How well do first-principles methods describe hexagonal UPt3?

Plasma energy
- calculated, r²SCAN: 2.92 eV
- measured: 2.6 eV (roughly, without the carriers' low-frequency mass enhancement, at 1.2 K, from the optical conductivity's sum rule, on a polycrystal)

C11
- calculated, r²SCAN: 280 GPa
- measured: 309.3 GPa (hexagonal, single crystal, 300 K, pulse echo)

Lattice constant c
- calculated, GGA-PBEsol: 4.96 Å
- measured: 4.898 Å (MgCd3 type)
- measured: 4.897 Å (300 K)

Bulk modulus
- calculated, r²SCAN: 205 GPa
- calculated, GGA-PBEsol: 226 GPa
- measured: 209 GPa
- measured: 208 GPa (hexagonal, adiabatic, approximate)
- measured: 208.1 GPa

C12
- calculated, r²SCAN: 162 GPa
- measured: 144 GPa (resonant ultrasound spectroscopy)
- measured: 142.1 GPa (hexagonal, single crystal, 300 K, pulse echo)

Volume
- calculated, SevenNet-0 (machine-learned potential): 18.06 Å³/atom
- calculated, r²SCAN: 17.83 Å³/atom
- calculated, PET-OMat-S (machine-learned potential): 17.97 Å³/atom
- calculated, DFT-LDA: 16.94 Å³/atom
- calculated, GGA-PBEsol: 17.27 Å³/atom
- calculated, GGA-PBE: 18.02 Å³/atom
- measured: 17.62 Å³/atom (diffraction)

Density
- calculated, GGA-PBE: 18.97 g/cm³
- calculated, r²SCAN: 19.17 g/cm³
- calculated, GGA-PBEsol: 19.79 g/cm³
- measured: 19.43 g/cm³ (DO19 type, X-ray density, X-ray diffraction)
- measured: 19.4 g/cm³ (hexagonal, from lattice parameters)

Lattice constant a
- calculated, GGA-PBEsol: 5.67 Å
- measured: 5.76 Å (MgCd3 type)
- measured: 5.764 Å (MgCd3 type)
- measured: 5.752 Å (300 K)

C33
- calculated, r²SCAN: 245 GPa
- measured: 293 GPa (resonant ultrasound spectroscopy)

Debye temperature
- calculated, r²SCAN: 192 K
- measured: 217 K (single crystal, from elastic constants, from ultrasonic sound velocities)